- LiMg2AlS4 [Pmn21]: G0W0 from r2SCAN smallest direct bandgap in single-shot GW (G₀W₀) with spin–orbit effects 5.93 eV, computed ΔE_g (direct minus fundamental, SOC-corrected G0W0) 0.00 eV
- monoclinic Ba2BiTaO6: DFT (r2SCAN) magnetization M 0.00 μ_B/atom
- Ga2 N8 Sb1 Ta1 Zn4 [Pm]: DFT (r2SCAN) formation enthalpy -0.41 eV/atom
- Ge1 Si1 Zr6 [P-4], (130) surface plane: DFT (r2SCAN) surface energy per unit area 1.91 J m-2
- Ca3 Sn2 Te4 [R-3m]: hybrid DFT (HSE06) computed band gap 0.26 eV
- MoBeB [P63/mmc], (20-23) surface: DFT (LDA) surface energy per unit area 3.12 J m-2
- CsSc4Ir12Zn2Ge2 [I4/mmm]: DFT (r2SCAN) elastic shear modulus 61 GPa, elastic modulus 152 GPa
- Pd6 Sn9 Zr5 [R3m]: DFT (r2SCAN) magnetization M 0.00 μ_B/atom
- Ge2 N2 O1 [Cmc21]: G0W0 from r2SCAN offset of the lowest direct bandgap above the fundamental bandgap in one-shot GW before excitonic corrections 0.21 eV
- Ca2 Mg1 Pb2 Sn1 Te6 [C2/m]: hybrid DFT (HSE06) computed band gap 1.06 eV
- Cl5 La5 O13 Th1 W2 [P-1]: r2SCAN+rVV10 computed E_g^dir 3.19 eV
- Ga2S3 (gallium(III) sulfide) [C222]: DFT (r2SCAN) volume per atom 21.3 Å³ per atom [expt.: Ga2S3 (Cc): volume 21.34 Å³/atom (294 K, diffraction)]